First-principles data

mBEEF run on L12 titanium trialuminide (Pm-3m, cubic), -0.5% biaxial strain in the (001) plane finished: calculated band gap = 0.0 eV; vs observed: unstrained TiAl3 (phase not stated): band gap = 0 eV (metallic, no gap)
TPSS run on barium calcium tungstate (Ba2CaWO6) (C2/m, monoclinic), +1% uniaxial strain along [001] finished: calculated band gap = 2.9 eV; vs observed: unstrained Ba2CaWO6 (I4/m): band gap = 3.6 eV (powder, diffuse reflectance)
PBEsol0 run on CsSnCl3 (I4/mcm), on the lattice of CsSnBr3 finished: calculated band gap = 2.4 eV; vs observed: unstrained CsSnCl3 (cubic perovskite, Pm-3m): band gap = 2.83 eV (powder, 300 K, UV-visible diffuse reflectance)
HSE06 hybrid DFT run on Pd3Al (P63/mmc), on the lattice of Ag3Al finished: calculated band gap = 0.0 eV
HSE06 hybrid DFT run on Mo2IrRh (I4/mmm) finished: calculated band gap = 0.0 eV
HSE06 hybrid DFT run on K2HgSiSe4 (I-42m, tetragonal), -1.2% uniaxial strain along [001] finished: calculated band gap = 2.8 eV
rMS-RPBEl run on LiZn2AlO4 (I-42m, tetragonal) finished: calculated band gap = 2.7 eV
PBEsol+SOC run on Sr2Fe2OS2Cl2 (I4/mmm, tetragonal) finished: calculated band gap = 0.0 eV
SOGGA run on ordered In0.25Ga0.5Al0.25Sb (I-4, tetragonal) finished: calculated band gap = 0.4 eV
r²SCAN0 run on yttrium scandate (YScO3) (Imma, orthorhombic), at 15 GPa finished: calculated band gap = 6.7 eV; vs observed: YScO3 (phase not stated): band gap = 5.8 eV (film, co-sputtered on Ge)
HISS run on LaHfCu2 (P4/mmm) finished: calculated band gap = 0.0 eV
r²SCANh run on ordered AlP0.5As0.375Sb0.125 (P3m1, trigonal) finished: calculated band gap = 1.1 eV
DFT-LDA run on LiHg2AlSe4 (I-4, tetragonal) finished: calculated band gap = 1.0 eV
HSE06 hybrid DFT run on Zr3N2 (R-3m, rhombohedral) finished: calculated band gap = 0.0 eV
GGA-PBEsol run on Mg2In2O5 (R3m, rhombohedral) finished: calculated band gap = 1.4 eV
HSE03 run on ordered Ba0.5Sr0.5 (Pm-3m, cubic) finished: calculated band gap = 0.0 eV
r2SCAN meta-GGA run on B3As2Sb (Imm2, orthorhombic), +3% uniaxial strain along [010] finished: calculated band gap = 0.7 eV
HSE06 hybrid DFT run on Sb3As (R-3m, rhombohedral) finished: calculated band gap = 0.0 eV
HSE06 hybrid DFT run on Rb2AuBr (R3m), on the lattice of Rb2AuI finished: calculated band gap = 3.1 eV
MS1 run on ordered Sn0.3Si0.7 (I-4m2, tetragonal), -0.5% biaxial strain in the (001) plane finished: calculated band gap = 0.0 eV
r²SCAN+SOC run on Sc6In3PN2 (C2/m, monoclinic) finished: calculated band gap = 0.0 eV
HSE06 hybrid DFT run on cubic antiperovskite Sr3NSb finished: calculated band gap = 1.0 eV; vs observed: band gap = 1.15 eV (powder, diffuse reflectance)
HSE06 hybrid DFT run on Ga4GeSb2Te (I-42m, tetragonal) finished: calculated band gap = 0.8 eV
HSE06 hybrid DFT run on ordered Ta1.5Nb2.5Pt (Amm2, orthorhombic) finished: calculated band gap = 0.0 eV
r²SCAN+D4 run on InGaS2 (R3m), -2% biaxial strain in the (0001) plane finished: calculated band gap = 2.0 eV
HISS+SOC run on HfIrGe (P-6m2) finished: calculated band gap = 0.0 eV; vs observed: HfIrGe (Pnma): band gap = 0 eV (a metal, no gap)
HSEsol run on zirconium(IV) sulfide (ZrS2) (R-3m, rhombohedral), at 0.5 GPa finished: calculated band gap = 1.4 eV; vs observed: ZrS2 (1T, P-3m1) at ambient pressure: band gap = 1.68 eV
WC run on Na2TiCrSe4 (P2/m, monoclinic) finished: calculated band gap = 0.0 eV
HSE06 hybrid DFT run on Au3VSSe3 (R3m, rhombohedral), on the lattice of Ag3VSSe3 finished: calculated band gap = 1.1 eV
GGA-PBEsol run on CaIrSn (P4/nmm, tetragonal), +3% biaxial strain in the (001) plane, other dimensions held finished: calculated band gap = 0.0 eV
DFT-LDA run on zinc germanium arsenide (ZnGeAs2) (P-4m2, tetragonal) finished: calculated band gap = 0.0 eV; vs observed: ZnGeAs2 (chalcopyrite, I-42d): band gap = 1.16 eV
HSE06@PBE run on cubic perovskite CsHgF3, -2.4% biaxial strain in the (111) plane finished: calculated band gap = 2.5 eV